Crystal; Space group; System; Theory; Remark; Result; expt.
h-TiAl2; -; under an applied pressure of 4.5 GPa; r2SCAN-L; -; electronic density of states near the Fermi level (within about 0.2 eV) 0.416 states/eV per atom; -
Ba5YN6; C2/m, No. 12; -; GGA-PBEsol; -; volume 20.1 Å³ per atom; -
elemental rubidium; Im-3m, No. 229; -; GGA-PBEsol; -; "elastic stiffness coefficient c44 2.04 GPa; polycrystalline Poisson's ratio ν (Hill average) 0.357"; C44 = 1.71 GPa (cubic, single crystal, 170 K), Poisson's ratio = 0.3 (bcc, 298 K)
Ca3RhCu; P2_1/m, No. 11; -1.6% (100) biaxial strain; GGA-PBEsol; -; volume 23.3 Å³ per atom; -
V2Sn; I4/mmm; +1.5% biaxial strain in the (001) plane; mBEEF; -; "electronic density of states near the Fermi level (within about 0.2 eV) 0.602 states/eV per atom; mean Fermi speed 3.206 10⁵ m/s; E_strained − E_unstrained 3.880 meV/atom; average of the two in-plane principal stresses (tension taken as positive) 3.065 GPa"; -
Si3Ge2Sn; I-4m2; -; LDA; doubtful: it includes the strain energy of another functional's geometry; ΔH_f 0.06 eV atom⁻¹; -
Sc6RuTe2; P-62m, No. 189; uniaxial strain ∥ [1-100]: -1.5%; PBEsol+DMFT; -; "maximum PM-phase persistent d-shell moment 0.066 Bohr magnetons; largest instantaneous d-shell moment m_inst 1.477 Bohr magnetons; quasiparticle mass renormalization 1.010"; -
Ni4Cu3Ag2; Imm2, No. 44; -; GGA-PBEsol; -; total magnetic moment per atom 0.07 Bohr magnetons per atom; -
ZrTiSe4; P2/m, No. 10; uniaxial strain ∥ [010]: -2%; LDA; -; "electronic density of states near the Fermi level (within about 0.2 eV) 0.258 states/eV per atom; E_strained − E_unstrained 2.948 meV/atom; longitudinal stress in uniaxial tension (+) or compression (−) -2.186 GPa"; -
Sc2Ge3S3Te3; R3m; -; HSE12s; -; calculated E_g 0.00 eV; -
BaV3O8; C2/m, No. 12; -; r²SCAN; -; "lattice parameter a 8.743 Å; b 5.521 Å; lattice parameter c 7.538 Å; mass density 3.824 g/cm^3; mean NN distance 1.808 Å; β angle of the conventional unit cell 93.44 deg"; -
Ba2PbUO6; Fm-3m, No. 225; -; r2SCAN0; -; calculated minimum direct band gap 3.548 eV; -
Ti2ZrSnS8; P2/m, No. 10; -; r2SCAN+rVV10; doubtful; CBM effective mass 0.50 m₀; -
AsSeO; I4/mmm, No. 139; -; GGA-PBEsol; -; lowest zone-center optical phonon frequency (negative if imaginary) -203.2 cm-1; -
LiO2I; P4_2/ncm, No. 138; -; BEEF-vdW; without LO-TO splitting; highest optical phonon frequency at Γ 645 cm-1; -
GaAlBi2; Pmm2, No. 25; -3% (001) biaxial strain; PET-OMat-S (machine-learned potential); -; volume 32.7 Å³ per atom; -
Cu2CaSiS3Se; Cm; -; r²SCAN; -; "direction-averaged hole mass m_h (harmonic mean) 0.743 m₀; VRH shear modulus G 20.86 GPa; modulus of elasticity (Hill average) 56.67 GPa; polycrystalline Poisson's ratio ν (Hill average) 0.358; longitudinal sound velocity v_l (polycrystalline) 5.003 km/s"; -
C6N4; P21/c; at 6 GPa; rev-vdW-DF2; -; volume 11.7 Å³ per atom; -
CsZn2I5; C2, No. 5; -; HSE12+SOC; without LO-TO splitting; highest optical phonon frequency at Γ 206 cm-1; -
EuCoZn3; Pm-3m, No. 221; -; GGA-PBEsol; -; "mass density 7.208 g/cm^3; mean NN distance 2.460 Å; lattice parameter a 4.543 Å; average nearest-neighbor distance at the 12-coordinate Eu site 3.213 Å"; -
Ba2Ag2ZnO2Se2; I4/mmm, No. 139; -; r2SCAN+D3(BJ); doubtful; direction-averaged hole mass m_h (harmonic mean) 0.442 m₀; -
Ga2AlB2P5; R3m, No. 160; uniaxial strain ∥ [0001]: +2%; r²SCAN; -; CBM effective mass 0.37 m₀; -
WSSe; P-6m2; -0.5% biaxial strain in the (0001) plane; rev-vdW-DF2; -; calculated minimum direct band gap 1.009 eV; WSSe (alloy, P63/mmc): optical gap = 1.77 eV (1 layer, micro-photoluminescence peak)
Ba2BiNbO6; C2/m, No. 12; -; OFR2; -; volume 15.5 Å³ per atom; -
Zr2Ni4GaSb; P-3m1, No. 164; uniaxial strain ∥ [1-100]: -1%; r2SCAN+rVV10; -; electronic density of states near the Fermi level (within about 0.2 eV) 0.503 states/eV per atom; -
infinite-layer SrCuO2; P4/mmm; -; mBEEF; -; ΔH_f -1.92 eV atom⁻¹; -
TiNiCu4Al2; Pmmm, No. 47; -; EAM (force field); without LO-TO splitting; highest optical phonon frequency at Γ 305 cm-1; -
MgSn3C; Pm-3m, No. 221; -; MS-PBEl; -; volume 21.9 Å³ per atom; -
Cr2NiAg; P4/mmm, No. 123; -; r²SCAN; -; volume 14.2 Å³ per atom; -
CrIBr2; C2, No. 5; NSP calculation; rVV10; -; volume 27.1 Å³ per atom; -
Bi2In2Se3Te3; R3m, No. 160; -; mBEEF; doubtful: it includes the strain energy of another functional's geometry; ΔH_f -0.30 eV atom⁻¹; -
boron iodide; P6_3/m, No. 176; under an applied pressure of 2 GPa; optB86b-vdW; -; CBM effective mass 1.11 m₀; -